With DFT-r2SCAN, we obtain for La2CoNiCu2Si4 (space group P4mm, #99) ((110) plane strained biaxially by +3%) a strain component in the direction normal to (110) of -2.650 %.

With PET-OMat-S (machine-learned potential), we obtain for Pd6MnNiS8 (space group P2/m) (-0.5% uniaxial strain along [100]) a volume per atom of 17.4 Å³ per atom.

Calculations on Ag3ZrSe4 (space group Fmm2, #42) with DFT-HSE06 yield a computed band gap E_g of 0.00 eV.

With MACE-MPA-0 (machine-learned potential), we obtain for Ir4Mn (space group R-3m, #166) (remark: not the ground state) a wavenumber of the lowest-lying optical phonon at the Brillouin zone centre (negative if imaginary) of 58.70 cm-1.

Calculations on CoNiCu (space group P4/nmm, #129) with MACE-MPA-0 (machine-learned potential) yield a formation energy of -0.04 eV/atom.

Calculations on Cs3AuGe4 (space group Pmmn, #59) with DFT-PBEsol yield a computed smallest direct gap of 0.974 eV.

Measurements on unstrained MoSi2 (I4/mmm) find a volume of 13.42 Å³/atom (diffraction). Calculations on hexagonal molybdenum disilicide (-0.5% axial strain in the [11-20] direction) with PET-MAD-S 1.6 (machine-learned potential) yield a volume per atom of 13.2 Å³ per atom.

With rev-vdW-DF2, we obtain for gold tribromide (space group P2_1/c, #14) (remark: doubtful) a direction-averaged hole mass m_h (harmonic mean) of 2.270 m0.

With DFT-PBEsol, we obtain for Pd2PTe3 (space group P-3m1, #164) (with the lattice vectors of Pd2AsTe3) a computed band gap E_g of 0.00 eV.

With PBEsol+DMFT, we obtain for Cr2SbTe6 (space group P-31m, #162) a highest long-lived on-site d-electron moment in the paramagnetic (PM) phase of 3.086 μ_B and a maximum short-time (τ = 0) d-shell moment of 3.365 μ_B.

With DFT-PBEsol, we obtain for Ba2BiAsO6 (space group R-3, #148) (with the lattice vectors of Ba2BiSbO6) an isotropic shear modulus μ (Hill approximation) of 44.36 GPa, an isotropic Young's modulus in the Voigt–Reuss–Hill (VRH) scheme of 114.7 GPa, a stiffness matrix element C11 of 144.0 GPa, a stiffness matrix element C12 of 60.80 GPa and a stiffness matrix element C13 of 65.16 GPa.

With DFT-PBEsol, we obtain for LaYSbP (space group R3m, #160) a wavenumber of the lowest-lying optical phonon at the Brillouin zone centre (negative if imaginary) of 108.2 cm-1.

With HSE03, we obtain for W3GaC2 (space group P6_3/mmc, #194) a volume per atom of 12.3 Å³ per atom.

Calculations on ordered Hf0.75Zr0.25Cu (space group P4/mmm, #123) with DFT-PBEsol yield a formation energy of -0.10 eV/atom.

When P (phase not stated) is measured, the density is 1.82 g/cm³ (300 K). With r²SCAN+D3(BJ), we obtain for A7 phosphorus an a of 3.440 Å, a c of 9.044 Å, a density of 3.330 g cm⁻³, an average nearest-neighbor distance of 2.287 Å, a shortest center-to-vertex distance in the P coordination polyhedron of 2.287 Å and a maximum first-shell P–neighbour separation r_max of 2.287 Å.

With PBEsol+D3(BJ), we obtain for ordered AlP0.5As0.5 (space group P-3m1, #164) (remark: doubtful: it includes the strain energy of another functional's geometry) a formation energy of -0.33 eV/atom.

With DFT-r2SCAN, we obtain for CoPtNi2 (space group I-4m2, #119) a total magnetic moment per atom of 0.98 μ_B/atom.

With DFT-r2SCAN, we obtain for α-silver gallium oxide (space group R-3m, #166) ((0001) plane strained biaxially by +0.75%) a ΔE vs. the undeformed cell of 1.215 meV/atom and a mean in-plane stress σ_∥ (positive = tensile) of 2.391 GPa.

Calculations on Cu3Mo13 (space group Amm2, #38) (shear strain of +2.25% between the [100] and [001] directions) with DFT-r2SCAN yield an average nearest-neighbor distance of 2.627 Å, a shortest center-to-vertex distance in the Mo coordination polyhedron of 2.640 Å and a maximum first-shell Mo–neighbour separation r_max of 3.177 Å.

Calculations on CsBH2F2 (space group P1, #1) with DFT-PBEsol yield a mean high-frequency relative permittivity of 2.116 and a n_∞ (orientational average) of 1.455.

With mBEEF, we obtain for Hf3Zr3PdSb2 (space group P-62m, #189) a formation energy of -0.69 eV/atom.

Calculations on Rb2CoF4 (space group I4/mmm) (-1% uniaxial strain along [110]) with DFT-PBEsol yield a total magnetic moment per atom of 0.43 μ_B/atom.

Calculations on Os3O6Br5Cl (space group Fmm2) (-1% uniaxial strain along [100]) with r²SCAN+D3(BJ) yield a maximum first-shell O–neighbour separation r_max of 1.852 Å and a mean lateral strain ε_lat of 0.396 %.

With DFT (LDA), we obtain for La2PbI2 (space group R-3m, #166) an E_onset (α = 10 μm⁻¹) of 0.562 eV, a R at 589 nm of 27.41 %, an index of refraction n for 589 nm light of 2.384, an extinction coefficient k at 589 nm of 1.298, an index of refraction n for 193 nm light of 1.068 and an extinction coefficient k at 193 nm of 1.795.

With DFT-HSE06, we obtain for Ni2AlB2 (space group Cmmm, #65) a D(E) averaged from about 0.2 eV below to about 0.2 eV above E_F of 0.163 states/eV per atom.

Calculations on Hg4STe3 (space group P-43m) with PBEsol+D3(BJ) yield a volume per atom of 31.4 Å³ per atom.

With DFT-r2SCAN, we obtain for Al2NiCu2 (space group I4/mmm, #139) a formation energy of -0.41 eV/atom.

Calculations on Ta4ReS10 (space group Cm, #8) with r²SCAN+rVV10 yield a D(E) averaged from about 0.4 eV below to about 0.4 eV above E_F of 0.382 states/eV per atom.

With rSCAN, we obtain for InScB2N4 (space group I-42m, #121) a computed smallest direct gap of 2.707 eV.

Calculations on BeHg3SeTe3 (space group Amm2) (at 2 GPa) with TASK yield a computed band gap E_g of 0.49 eV.

With r²SCAN0, we obtain for C5H6N2O5 (space group P-1, #2) a computed band gap E_g of 4.65 eV.

Calculations on Ir2Rh3Ag (space group P3m1, #156) (-0.75% axial strain in the [0001] direction) with DFT-r2SCAN yield a D(E) averaged from about 0.2 eV below to about 0.2 eV above E_F of 1.213 states/eV per atom, a ΔE vs. the undeformed cell of 0.745 meV/atom and a σ_uniaxial (tensile > 0) of -2.261 GPa.